GeAsSe (Pnna): theory against experiment

Volume: calculated: r2SCAN+D3(BJ) 25.64 Å³/atom; r2SCAN+D4 25.95 Å³/atom; PET-OMat-S+D3(BJ) (machine-learned potential) 25.27 Å³/atom; rev-vdW-DF2 25.82 Å³/atom; HSEsol 25.78 Å³/atom; r2SCAN+rVV10 25.7 Å³/atom; PET-MAD-S 1.6+D3(BJ) (machine-learned potential) 25.67 Å³/atom; r²SCAN 27.05 Å³/atom; rVV10 26.66 Å³/atom; HSE06+D3 24.03 Å³/atom; BEEF-vdW 29.19 Å³/atom; LDA 23.88 Å³/atom; PBE+D3(BJ) 24.93 Å³/atom; PET-OMAD-S+D3(BJ) (machine-learned potential) 23.16 Å³/atom | experiment: 24.94 Å³/atom (diffraction)
Density: calculated: r2SCAN+D3(BJ) 4.883 g/cm³; HSEsol 4.86 g/cm³; r2SCAN+D4 4.83 g/cm³; PBE+D3(BJ) 5.03 g/cm³; r2SCAN+rVV10 4.88 g/cm³; r²SCAN 4.64 g/cm³; HSE06+D3 5.22 g/cm³ | experiment: 5.03 g/cm³ (X-ray density, X-ray diffraction)